Calculated properties

1. rubidium iron uranium oxide Rb₂Fe₃U₂O₁₀ [No. 1]: the learned potential PET-OMATPES (at r²SCAN+U's structures) ML-potential energy difference with respect to the mixture or the alternative candidate 101 meV/atom, machine-learned force field (MLFF) pressure in the DFT-optimised unit cell -1.3 GPa
2. Li₂GeO₃ (lithium metagermanate) [No. 44]: r²SCAN theoretical band gap E_g 3.57 eV [expt.: Li2GeO3 (Cmc21): optical gap 6.0 eV]
3. FeCs₂BO₄ [No. 216]: r²SCAN+U maximum on-site magnetic moment 3.77 Bohr magnetons, magnetisation μ_0M 0.00 T, energy of the lowest non-ferromagnetic order relative to the ferromagnetic state -24 meV per magnetic atom
4. Au3InCl6 [R-3]: HSEsol theoretical E_g (direct) 2.77 eV, volumetric mass density 6.06 g/cm^3, decomposition energy (negative if stable) 16 meV/atom